Calculated properties

PBE+D3(BJ) predicts that Hf$_2$SnPtS$_8$ (#10) has a lattice constant a of 6.233 Å, a lattice constant b of 3.605 Å, a lattice constant c of 11.21 Å, a density of 6.114 g/cm³, a mean distance to the nearest neighbour of 2.479 Å and a β of the conventional cell of 90.15 °.
DFT-PBEsol gives MgZnSi$_2$N$_4$ (#7) ([010] axis strained uniaxially by +1.2%) a lattice constant a of 5.014 Å, a lattice constant b of 5.327 Å, a lattice constant c of 8.067 Å, a density of 3.966 g/cm³, a mean distance to the nearest neighbour of 1.826 Å and a shortest distance from N to its first shell of neighbours of 1.743 Å.
DFT-PBE gives Mn$_3$AlC (#221) (at a pressure of 10 GPa) a lattice constant a of 3.747 Å, a density of 6.435 g/cm³ and a mean distance to the nearest neighbour of 2.029 Å. In experiments on Mn3AlC (cubic, fcc metal sublattice with interstitial C, Pm-3m) at ambient pressure, a = 3.87 Å.
DFT (LDA) gives InAl$_2$GaS$_6$ (#146) (biaxially strained by +2.4% in the (11$\bar{2}$0) plane) a lattice constant a of 6.225 Å, a lattice constant c of 16.93 Å, a density of 3.862 g/cm³, a mean distance to the nearest neighbour of 2.392 Å, a shortest distance from Al to its first shell of neighbours of 2.355 Å and a longest distance from Al to its first shell of neighbours of 2.511 Å.
DFT (LDA) predicts that SnSi$_3$O$_8$ (#160) (at a pressure of 5 GPa) has a lattice constant a of 5.331 Å, a lattice constant c of 27.12 Å, a density of 2.470 g/cm³, a mean distance to the nearest neighbour of 1.608 Å, a shortest distance from O to its first shell of neighbours of 1.567 Å and a longest distance from O to its first shell of neighbours of 1.614 Å.
DFT-PBE gives In$_5$GaAs$_6$ (#6) (biaxially strained by +1.5% in the (010) plane) a lattice constant a of 7.599 Å, a lattice constant b of 4.275 Å, a lattice constant c of 10.74 Å, a density of 5.203 g/cm³, a mean distance to the nearest neighbour of 2.632 Å and a shortest distance from Ga to its first shell of neighbours of 2.541 Å.
PBE+U predicts that MnSO$_3$F (#14) has a lattice constant a of 5.051 Å, a lattice constant b of 5.690 Å, a lattice constant c of 12.84 Å and a β of the conventional cell of 108.1 °.
DFT-PBEsol gives FeNiB2 (I-4m2) (-3% biaxial strain in the (110) plane) a lattice constant a of 2.919 Å, a lattice constant c of 14.12 Å, a density of 7.530 g/cm³, a mean distance to the nearest neighbour of 1.896 Å, a shortest distance from B to its first shell of neighbours of 1.777 Å and a longest distance from B to its first shell of neighbours of 1.777 Å.
DFT-PBE gives Na$_2$MnCl$_4$ (#55) ([001] axis strained uniaxially by +3%) a lattice constant a of 6.953 Å, a lattice constant b of 11.85 Å, a lattice constant c of 3.988 Å, a density of 2.453 g/cm³, a mean distance to the nearest neighbour of 2.626 Å and a shortest distance from Mn to its first shell of neighbours of 2.473 Å. In experiments on Na2MnCl4 (Pbam), a = 6.93, b = 11.86, c = 3.86 Å (diffraction, on the paper's own axes). In experiments on unstrained Na2MnCl4 (Sr2PbO4 type, Pbam), the density is 2.53 g/cm³ (single crystal, flotation in toluene).
DFT-PBEsol predicts that Al4PSb3 (Pmm2) (+2% biaxial strain in the (001) plane) has a lattice constant a of 4.321 Å, a lattice constant b of 8.661 Å, a lattice constant c of 5.838 Å, a density of 3.832 g/cm³, a mean distance to the nearest neighbour of 2.543 Å and a shortest distance from Sb to its first shell of neighbours of 2.657 Å.
PBE+U predicts that V$_7$PbO$_{12}$ (#12) has a lattice constant a of 10.69 Å, a lattice constant b of 7.631 Å, a lattice constant c of 7.605 Å and a β of the conventional cell of 134.5 °.
DFT-PBEsol predicts that LiBiZr2Se6 (Pmm2) (at 2 GPa) has a lattice constant a of 5.077 Å, a lattice constant b of 10.21 Å, a lattice constant c of 5.246 Å, a density of 5.324 g/cm³, a mean distance to the nearest neighbour of 2.566 Å and a shortest distance from Bi to its first shell of neighbours of 2.782 Å.
DFT-PBE predicts that VNCl (#65) (at a pressure of 4 GPa) has a lattice constant a of 6.293 Å, a lattice constant b of 8.619 Å, a lattice constant c of 2.967 Å, a density of 4.144 g/cm³, a mean distance to the nearest neighbour of 2.049 Å and a shortest distance from N to its first shell of neighbours of 1.869 Å.
DFT-PBEsol predicts that Sn$_3$GeO$_8$ (#65) ([010] axis strained uniaxially by +2%) has a lattice constant a of 6.632 Å, a lattice constant b of 6.772 Å, a lattice constant c of 6.236 Å, a density of 6.602 g/cm³, a mean distance to the nearest neighbour of 1.979 Å and a shortest distance from Sn to its first shell of neighbours of 2.040 Å.
DFT-PBEsol gives Te$_2$V$_2$O$_9$ (#43) (biaxially strained by +1.5% in the (001) plane) a lattice constant a of 6.854 Å, a lattice constant b of 28.42 Å, a lattice constant c of 7.006 Å, a density of 4.878 g/cm³, a mean distance to the nearest neighbour of 1.785 Å and a shortest distance from Te to its first shell of neighbours of 1.892 Å. Experiment gives Te2V2O9 (Fdd2) a = 6.794, b = 28.01, c = 7.218 Å (diffraction, on the paper's own axes).
DFT-PBE predicts that Lu$_{12}$FeNi$_2$Ga$_2$ (#139) has a lattice constant a of 9.275 Å and a lattice constant c of 9.361 Å.